First-principles data

We ran DFT-HSE06 on orthorhombic CsYHgSe3 (space group No. 63) and found that its volume is 32.2 Å³/atom. When it is measured, the volume is 30.65 Å³/atom (153 K, diffraction).
We ran SevenNet-l3i5 (machine-learned potential) on LaY3Ag2 (space group P4/mmm) and found that its volume is 28.1 Å³/atom.
We ran MACE-MPA-0 (machine-learned potential) on tetragonal SmSF (space group No. 129) (at 16 GPa) and found that its volume is 15.8 Å³/atom. Experiment gives SmSF (P4/nmm) at ambient pressure a volume of 17.29 Å³/atom (diffraction).
When trigonal Bi2S3 (space group No. 159) (biaxially strained by -1.6% in the (0001) plane) is calculated with DFT-HSE06, the volume is 26.0 Å³/atom. In experiments on unstrained Bi2S3 (Pnma), the volume is 25.35 Å³/atom (diffraction).
When monoclinic TaPt3Se8 (space group No. 12) (at 2 GPa) is calculated with r2SCAN+rVV10, the volume is 21.1 Å³/atom.
When monoclinic SrWF6 (space group No. 12) is calculated with DFT-PBEsol, the volume is 14.4 Å³/atom.
We ran rigid-ion Morse (force field) on BaMn3O4 (space group Cmmm) (remark: doubtful: it relaxed to a cell whose proportions differ from the given one's by over 8%) and found that its volume is 16.4 Å³/atom.
When rhombohedral MnFe5Ni (space group No. 160) is calculated with MEAM (force field), the volume is 11.8 Å³/atom.
When monoclinic AsSe2 (space group No. 12) (at 8 GPa) is calculated with PBEsol+D3(BJ), the volume is 18.6 Å³/atom.
When Sn2TiO4 (space group P42/mbc) is calculated with DFT-PBEsol, the volume is 15.2 Å³/atom.
We ran MACE-MPA-0 (machine-learned potential) on FeB (space group P-6m2) (+1.5% uniaxial strain along [1-100]) and found that its volume is 8.3 Å³/atom. In the lab, unstrained FeB (Pnma) shows a volume of 8.23 Å³/atom (300 K, diffraction).
When tetragonal YBa2Ag3O6 (space group No. 123) (at 16 GPa) is calculated with r2SCAN-L, the volume is 15.0 Å³/atom.
We ran DFT-PBEsol on Pd3Al (space group Fm-3m) and found that its volume is 14.4 Å³/atom.
When C24H18N6 (space group P-1) (+2.4% biaxial strain in the (010) plane) is calculated with rVV10, the volume is 10.0 Å³/atom. Experiment gives unstrained C24H18N6 (P-1) a volume of 10.20 Å³/atom (298 K, diffraction).
We ran N12 on trigonal Cd3Se2Te (space group No. 157) and found that its volume is 30.5 Å³/atom.
When corundum-type Mg4Ta2O9 is calculated with SevenNet-0 (machine-learned potential), the volume is 11.1 Å³/atom. When Mg4Ta2O9 (P-3c1) is measured, the volume is 10.82 Å³/atom (diffraction).
When monoclinic PbGe3O8 (space group No. 12) is calculated with MACE-MPA-0 (machine-learned potential), the volume is 10.9 Å³/atom.
When Cd5S2Se3 (space group I4/mmm) (-1.2% uniaxial strain along [001]) is calculated with DFT-PBEsol, the volume is 21.2 Å³/atom.
We ran DFT-r2SCAN on orthorhombic MnCoB2 (space group No. 26) (at 6 GPa) and found that its volume is 7.8 Å³/atom.
When pseudocubic Si3P4 (space group No. 215) is calculated with DFT-PBEsol, the volume is 18.2 Å³/atom.
When C10H8Cl2AgI2N2 (space group P-1) is calculated with r2SCAN+D3(BJ)-ATM, the volume is 13.8 Å³/atom.
When rhombohedral ZnAl4As4S (space group No. 160) (biaxially strained by -2.4% in the (0001) plane) is calculated with DFT-r2SCAN, the volume is 21.5 Å³/atom.
We ran PET-OMat-S (machine-learned potential) on orthorhombic V3RhPt4 (space group No. 38) and found that its volume is 14.4 Å³/atom.
When cubic LiScRhSb (space group No. 216) is calculated with SevenNet-0 (machine-learned potential), the volume is 16.8 Å³/atom.